First-principles data

BLYP run on hexagonal Zr3CoRuSn3 (P-62c, #190) finished: density of states within about 0.4 eV of the Fermi level = 0.588 states/eV per atom
rVV10 run on tetragonal SnSi9 (I-4, #82), neutral Si_i center, 30-atom cell, Sn-rich (remark: doubtful: it includes the strain energy of another functional's geometry) finished: formation energy = 4.0 eV
PET-OMAD-S (machine-learned potential) run on orthorhombic Y2Cu4SnGe3 (C222, #21), Zn_Cu center (site 3 of 3), 1 in 12 finished: substitution energy = 0.3 eV
PBEsol run on monoclinic Sr2CaWO6 (P2_1/c, #14) finished: computed widest gap near the Fermi level = 3.160 eV, computed gap between filled and empty levels = 3.160 eV; vs experiment: band gap = 3.51 eV (double perovskite, powder, optical gap quoted from earlier work)
HSE06 run on tetragonal MgCu6Si2 (P4/mmm, #123), neutral v_Mg center, 36-atom cell, from the pure elements (remark: doubtful: it includes the strain energy of another functional's geometry) finished: formation energy = 2.0 eV
HSE06 run on trigonal HgBiAs(11-20) (P3m1, #156), 4.1 Å film finished: computed band gap = 0.6 eV
PBEsol run on Y2Pt3ZnGa4 (C222), Cu substituting for Pt (4-fold site), 1 in 9 finished: density of states within about 0.4 eV of the Fermi level = 0.501 states/eV per atom
r²SCAN+SOC run on Nb8Sn (I4/mmm), (100) surface, 9.8 Å film finished: computed band gap = 0.0 eV
r²SCAN+SOC run on TiTa2NbMo4 (R-3m), neutral Nb vacancy, 32-atom cell, from the pure elements finished: formation energy = 4.3 eV
HSE06 run on monoclinic Cd3Hg2Se2Te3(010) (Cm, #8), 6.7 Å film finished: ionization energy = 5.7 eV
PBEsol run on tetragonal Pd4AuCu3 (P4/mmm, #123), Zn_Cu center (site 2 of 3), 1 in 12 finished: density of states within about 0.4 eV of the Fermi level = 0.817 states/eV per atom
r²SCAN+rVV10 run on tetragonal Nb2Cr (I4/mmm, #139), neutral Nb_Cr center, 27-atom cell finished: density of states within about 0.4 eV of the Fermi level = 1.062 states/eV per atom
PBEsol run on trigonal In2Al4N3P3 (P3m1, #156), Ge_Al center (site 4 of 4), 1 in 12 (remark: doubtful) finished: substitution energy = 1.2 eV
LDA run on orthorhombic MnAu14Ge (Amm2, #38) finished: density of states within about 0.4 eV of the Fermi level = 0.380 states/eV per atom, spin polarisation near the Fermi level = -12.63 %, largest spin moment on one atom = 4.055 μB
r²SCAN+SOC run on hexagonal Ba3Sr2Al5Sn (P-6m2, #187), neutral Ba_Sr center, 33-atom cell finished: density of states within about 0.4 eV of the Fermi level = 0.404 states/eV per atom
optB88-vdW run on BaRhSbO6 (P312), S substituting for O, 5.56% S finished: computed widest gap near the Fermi level = 1.416 eV, computed gap between filled and empty levels = 0.000 eV